DFT results

Compound & Space group & System & Method & Remark & Result & measured \\
\hline
tetragonal Ir$_3$ZrY$_2$ & No. 123 & - & r2SCAN & - & lattice parameter a 3.283 Å; unit-cell edge length c 10.75 Å; mass density 12.12 g/cc; mean nearest-neighbour (NN) spacing 2.873 Å; shortest center-to-vertex distance in the Zr coordination polyhedron 2.808 Å; maximum first-shell bond length around zirconium 2.808 Å & - \\
β′-RuTa & - & - & r2SCAN & - & lattice parameter a 3.049 Å; unit-cell edge length c 3.397 Å; mass density 14.83 g/cc; mean nearest-neighbour (NN) spacing 2.744 Å; shortest center-to-vertex distance in the Ta coordination polyhedron 2.744 Å; maximum first-shell bond length around tantalum 3.397 Å & a = 3.053, c = 3.389 Å (diffraction), density = 14.83 g/cm³ (L1_0) \\
hexagonal germanium dioxide & - & [0001] axis strained uniaxially by -2% & HSE06 & - & lattice parameter a 5.096 Å; unit-cell edge length c 5.581 Å; mass density 4.153 g/cc; mean nearest-neighbour (NN) spacing 1.734 Å; shortest center-to-vertex distance in the O coordination polyhedron 1.734 Å; maximum first-shell bond length around oxygen 1.740 Å & unstrained GeO2 (alpha-quartz type, P3221): a = 4.987, c = 5.652 Å (300 K, diffraction); unstrained GeO2 (hexagonal, α-quartz type, P3121): density = 4.228 g/cm³ \\
triclinic C$_{16}$H$_4$Cl$_4$N$_4$ & No. 2 & at 4 GPa & HSE06+D3 & - & lattice parameter a 5.495 Å; b-axis lattice constant 6.100 Å; unit-cell edge length c 9.472 Å; mass density 2.168 g/cc; mean nearest-neighbour (NN) spacing 1.310 Å; shortest center-to-vertex distance in the H coordination polyhedron 1.078 Å & - \\
tetragonal In$_8$Ag & No. 139 & at 2 GPa & r2SCAN & - & lattice parameter a 9.801 Å; unit-cell edge length c 4.495 Å; mass density 7.895 g/cc; mean nearest-neighbour (NN) spacing 3.165 Å; shortest center-to-vertex distance in the In coordination polyhedron 3.139 Å; maximum first-shell bond length around indium 3.386 Å & - \\
tetragonal iodine (I) & No. 139 & at 6 GPa & r²SCAN+D3(BJ) & - & lattice parameter a 3.112 Å; unit-cell edge length c 6.516 Å; mass density 6.678 g/cc; mean nearest-neighbour (NN) spacing 3.112 Å; shortest center-to-vertex distance in the I coordination polyhedron 3.112 Å; maximum first-shell bond length around iodine 3.112 Å & I2 (rhombic, Cmce) at ambient pressure: density = 4.93 g/cm³ \\
L12 Fe$_3$Ge & - & - & PBEsol & - & lattice parameter a 3.584 Å; mass density 8.664 g/cc; mean nearest-neighbour (NN) spacing 2.534 Å & a = 3.66 Å (cubic L1_2 (ε1)) \\
monoclinic C$_{10}$H$_{10}$Cl$_4$N$_2$Pt & No. 12 & at 3 GPa & r²SCAN+D3(BJ) & - & lattice parameter a 9.588 Å; b-axis lattice constant 11.38 Å; unit-cell edge length c 6.612 Å; mass density 2.971 g/cc; mean nearest-neighbour (NN) spacing 1.319 Å; shortest center-to-vertex distance in the C coordination polyhedron 1.075 Å & C10H10Cl4N2Pt (C2/m): b = 11.695 Å (single crystal, 173 K, single-crystal X-ray diffraction, on the paper's own axes) \\
orthorhombic Al$_2$InSb$_3$ & No. 44 & - & r2SCAN & - & lattice parameter a 4.457 Å; b-axis lattice constant 13.36 Å; unit-cell edge length c 6.303 Å; mass density 4.726 g/cc; mean nearest-neighbour (NN) spacing 2.697 Å; shortest center-to-vertex distance in the Sb coordination polyhedron 2.672 Å & - \\
cubic AlPtMnTi & No. 216 & - & r2SCAN & - & lattice parameter a 6.017 Å; mass density 9.907 g/cc; mean nearest-neighbour (NN) spacing 2.605 Å & - \\
trigonal Ag$_3$LaSb$_2$ & No. 164 & - & PBEsol & - & lattice parameter a 4.629 Å; unit-cell edge length c 7.336 Å; mass density 8.613 g/cc; mean nearest-neighbour (NN) spacing 2.872 Å & - \\
SrS3 & Aea2 & +2.4% biaxial strain in the (001) plane & HSE06 & - & lattice parameter a 7.154 Å; b-axis lattice constant 8.271 Å; unit-cell edge length c 7.056 Å; mass density 2.924 g/cc; mean nearest-neighbour (NN) spacing 2.306 Å; shortest center-to-vertex distance in the Sr coordination polyhedron 3.050 Å & - \\
Pb3CdSSe3 & P4mm & +0.5% biaxial strain in the (001) plane & r2SCAN & - & lattice parameter a 4.289 Å; unit-cell edge length c 12.00 Å; mass density 7.542 g/cc; mean nearest-neighbour (NN) spacing 2.883 Å; shortest center-to-vertex distance in the Cd coordination polyhedron 2.716 Å; maximum first-shell bond length around cadmium 3.034 Å & - \\
trigonal Ta$_2$FeBa$_3$O$_9$ & No. 164 & under biaxial strain of -1.5% in the (0001) plane & r2SCAN & - & lattice parameter a 5.688 Å; unit-cell edge length c 7.184 Å; mass density 8.033 g/cc; mean nearest-neighbour (NN) spacing 2.153 Å; shortest center-to-vertex distance in the Ta coordination polyhedron 1.933 Å; maximum first-shell bond length around tantalum 2.066 Å & - \\
tetragonal Hf$_2$La$_2$O$_5$Se$_2$ & No. 139 & - & r2SCAN & - & lattice parameter a 4.051 Å; unit-cell edge length c 24.73 Å; mass density 7.142 g/cc; mean nearest-neighbour (NN) spacing 2.306 Å & - \\
hexagonal GaZnAg$_6$ & No. 187 & at 9 GPa & r2SCAN & - & lattice parameter a 5.600 Å; unit-cell edge length c 4.573 Å; mass density 10.46 g/cc; mean nearest-neighbour (NN) spacing 2.776 Å; shortest center-to-vertex distance in the Zn coordination polyhedron 2.789 Å; maximum first-shell bond length around zinc 2.800 Å & - \\
tetragonal AgRaSF & No. 129 & - & HSE06 & - & lattice parameter a 4.340 Å; unit-cell edge length c 9.549 Å; mass density 7.109 g/cc; mean nearest-neighbour (NN) spacing 2.703 Å; shortest center-to-vertex distance in the F coordination polyhedron 2.714 Å; maximum first-shell bond length around fluorine 3.069 Å & - \\
tetragonal Mn$_2$YbGe$_2$ & No. 139 & - & r2SCAN & not the ground state & lattice parameter a 4.151 Å; unit-cell edge length c 10.86 Å; mass density 7.596 g/cc; mean nearest-neighbour (NN) spacing 2.661 Å; shortest center-to-vertex distance in the Yb coordination polyhedron 3.194 Å; maximum first-shell bond length around ytterbium 3.418 Å & a = 4.067, c = 10.871 Å (CeAl2Ga2 type) \\
monoclinic Ni$_3$Te$_4$ & No. 12 & at 4.5 GPa & r2SCAN & - & lattice parameter a 12.39 Å; b-axis lattice constant 3.909 Å; unit-cell edge length c 6.625 Å; mass density 8.404 g/cc; mean nearest-neighbour (NN) spacing 2.568 Å; mean distance between the Ni site and its first-shell neighbors 2.778 Å & - \\
BaPbHf2O6 & Pmm2 & - & PBEsol & - & lattice parameter a 4.134 Å; b-axis lattice constant 8.258 Å; unit-cell edge length c 4.148 Å; mass density 9.354 g/cc; mean nearest-neighbour (NN) spacing 2.177 Å; shortest center-to-vertex distance in the O coordination polyhedron 2.019 Å & - \\
monoclinic C$_6$H$_6$S$_6$ & No. 14 & at 1.5 GPa & HSE06+D3 & - & lattice parameter a 7.890 Å; b-axis lattice constant 5.936 Å; unit-cell edge length c 9.893 Å; mass density 1.982 g/cc; mean nearest-neighbour (NN) spacing 1.309 Å; shortest center-to-vertex distance in the C coordination polyhedron 1.083 Å & C6H6S6 (P21/c): a = 8.111, b = 6.146, c = 10.242 Å (293 K, X-ray diffraction, on the paper's own axes) \\
trigonal Pt$_2$RhFe$_5$ & No. 156 & - & r2SCAN & - & lattice parameter a 2.681 Å; unit-cell edge length c 17.36 Å; mass density 11.87 g/cc; mean nearest-neighbour (NN) spacing 2.613 Å & - \\
rhombohedral antimony selenide (Sb$_2$Se$_3$) & No. 167 & - & r2SCAN & - & lattice parameter a 7.477 Å; unit-cell edge length c 19.13 Å; mass density 5.167 g/cc; mean nearest-neighbour (NN) spacing 2.749 Å & Sb2Se3 (orthorhombic, Pnma): density = 5.81 g/cm³ \\
rhombohedral In$_2$Zn$_3$Se$_6$ & No. 146 & [11$\bar{2}$0] axis strained uniaxially by +0.75% & HSE06 & - & lattice parameter a 7.035 Å; unit-cell edge length c 20.00 Å; mass density 5.200 g/cc; mean nearest-neighbour (NN) spacing 2.485 Å; shortest center-to-vertex distance in the Se coordination polyhedron 2.408 Å; maximum first-shell bond length around selenium 2.639 Å & - \\